DFT results

trigonal CrMoN2 [P-3m1, No. 164], P-3m1 order with 12% unlike pairs by MACE-MPA-0 (machine-learned potential) -> bulk modulus K 361 GPa
alpha-cesium lead iodide by PET-OMAD-S (machine-learned potential) -> bulk modulus K 16 GPa [observed: CsPbI3 (orthorhombic Pnma): bulk modulus 27.7 GPa (298 K, synchrotron XRD)]
NaNbO2 [P63/mmc] by PET-OMAD-S (machine-learned potential) -> bulk modulus K 148 GPa
Ni [Fm-3m] by optB86b-vdW -> bulk modulus K 211 GPa [observed: bulk modulus 186 GPa (fcc)]
L12 Ni3Fe [Pm-3m, No. 221] by SevenNet-0 (machine-learned potential) -> bulk modulus K 174 GPa
In2Al2P3Sb [Pm] by GGA-PBEsol -> bulk modulus K 64 GPa
hexagonal Nb5P6 [P6_3/mcm, No. 193] by MACE-MPA-0 (machine-learned potential) -> bulk modulus K 119 GPa
cubic Al2Ru [Fm-3m, No. 225] by PET-OMat-S (machine-learned potential) -> bulk modulus K 128 GPa
chalcopyrite AgGaS2 [I-42d] by PET-OMat-S (machine-learned potential) -> bulk modulus K 60 GPa [observed: bulk modulus 60 GPa (give or take 8, by high-pressure x-ray diffraction)]
tetragonal ScSnSe2I [I-4m2, No. 119] by PET-OMAD-S (machine-learned potential) -> bulk modulus K 40 GPa
orthorhombic HfSi3O8 [Immm, No. 71] by GGA-PBE -> bulk modulus K 239 GPa
orthorhombic KC [Immm, No. 71] by DFT-LDA -> bulk modulus K 27 GPa